DFT results

| Formula | Symmetry | System | experiment | Functional | Computed band gap [eV] |
|---|---|---|---|---|---|
| NbP₂Si₂W | P4mm | - | - | r2SCAN+SOC | 0.0 |
| magnesium dioxide | Pa-3 | (110) surface, 6.8 Å thick layer | MgO2 (Pa-3): optical gap = 4.41 eV (nanostructure, UV-Vis absorption) | HISS | 5.2 |
| AgW₇ | Cmmm | (100) surface, 4.7 Å thick layer | - | hybrid DFT (HSE06) | 0.0 |
| Th2N2Se | P-3m1 | (11-20) surface, 6.0 Å film | - | hybrid DFT (HSE06) | 2.2 |
| CuSbSTe | C2/m | - | - | HSEsol | 0.7 |
| 2H-stannic sulfide | P-3m1 | - | optical gap = 2.29 eV (300 K, piezoreflectance) | LDA (VWN) | 1.2 |
| Al₂Ca₃Si₂ | Immm | (010) surface, 4.5 Å thick layer | - | DFT-LDA | 0.0 |
| TiNb4Mo5 | P4/mmm | (110) surface, 4.5 Å film | - | HSEsol | 0.0 |
| magnesium titanium trioxide | P-1 | (010) surface, 9.7 Å thick layer | bulk MgTiO3 (geikielite, R-3): band gap = 3.7 eV | hybrid DFT (HSE06) | 5.1 |
| Ag₃Te₂ | P-42₁m | (001) surface, 20.5 Å thick layer | - | HSE12 | 0.0 |
| N₄OSr₈ | F-43m | - | - | hybrid DFT (HSE06) | 0.9 |
| IrNi₅Zn₆ | Cmmm | (010) surface, 18.3 Å thick layer | - | hybrid DFT (HSE06) | 0.0 |
| rubidium permanganate | Pnma | (001) surface, 7.6 Å thick layer | - | hybrid DFT (HSE06) | 3.7 |
| Al₃CoLa₃Si₂ | - | slab cut parallel to the (10-10) plane, about 12 Å thick, orientation given in the ordered crystal's axes, with yttrium in place of the outermost lanthanum | - | hybrid DFT (HSE06) | 0.0 |
| Cd₂SSe | P3m1 | - | - | DFT-LDA | 0.4 |
| beta-V2O5 | P21/m | - | V2O5 (Pmmn): band gap = 2.35 eV | DD-r2SCANH | 3.2 |
| TaSn2 | Fddd | - | - | hybrid DFT (HSE06) | 0.0 |
| BaSr3Ge2As4 | P21 | - | - | hybrid DFT (HSE06) | 1.0 |
| Cu₂I₃Rb | Pnma | - | - | HSE12s | 3.7 |
| Fe₃Pt₂ | I4/mmm | (101) surface, 7.9 Å thick layer | - | DFT (r2SCAN) | 0.0 |
| Al₃Nb₂Pt | P6₃/mmc | (10-10) surface, 13.5 Å thick layer | - | BEEF-vdW | 0.0 |
| InGaAlTe4 | I-4 | - | - | DFT-LDA | 0.0 |
| NiRuW₂ | I4/mmm | (100) surface, 7.6 Å thick layer | - | hybrid DFT (HSE06) | 0.0 |
| CaFeSn₃ | I4mm | - | - | hybrid DFT (HSE06) | 0.0 |